DFT results

Experiment gives unstrained BaCu2O2 (I41/amd) a volume of 16.48 Å³/atom (diffraction). Calculations on BaCu2O2 (#141) (-1.5% equibiaxial strain in (110)) with DFT (LDA) yield a volume of 15.3 Å³ per atom. With hybrid DFT (HSE06), we obtain for Zr2Te (Cmcm) a density of states within about 0.2 eV of the Fermi level of 0.405 states/eV per atom. Calculations on Ag2ZnF4 (#139) with SG4 yield a volume of 13.9 Å³ per atom. With DSH, we obtain for C7H4NiO2S7 (#15) (at 4 GPa) a computed smallest direct gap of 0.835 eV. With optPBE-vdW, we obtain for BaRhWO6 (#149) a density of states within about 0.2 eV of the Fermi level of 0.510 states/eV per atom, a spin polarisation near the Fermi level of -80.65 % and a largest spin moment on one atom of 0.587 μB. Calculations on VFeRhPt (#47) with DFT (LDA) (remark: doubtful) yield a volume of 12.7 Å³ per atom. Calculations on Ti2S (P63/mmc) (on the lattice of Ti2Se) with r²SCAN+SOC yield a density of states within about 0.2 eV of the Fermi level of 0.808 states/eV per atom. Calculations on Zn2In2As2SeS (#6) (under +3.38% shear between [100] and [010]) with DFT (r2SCAN) yield a median energy of the optical transitions of 4.686 eV, an energy relative to the unstrained cell of 1.634 meV/atom and a shear stress of 0.614 GPa. Calculations on AuAg2SnBi (P3m1) with MACE-MPA-0 (machine-learned potential) yield an elastic constant C11 of 54.15 GPa, an elastic constant C12 of 47.98 GPa, an elastic constant C13 of 51.31 GPa, an elastic constant C33 of 64.29 GPa and an elastic constant C44 of 24.82 GPa. With DFT-PBEsol, we obtain for PbSiCSn (#25) a formation energy of 0.63 eV per atom. As measured, CaGa2 (P6/mmm) has a = 4.323, c = 4.323 Å (AlB2 type). Calculations on CaGa2 (#191) with DFT-PBEsol yield a lattice constant a of 4.322 Å, a lattice constant c of 3.966 Å, a density of 4.648 g/cm³ and a mean distance to the nearest neighbour of 2.726 Å. With DFT (r2SCAN), we obtain for Cu2C2N2SeS (P3m1) a volume of 18.3 Å³ per atom.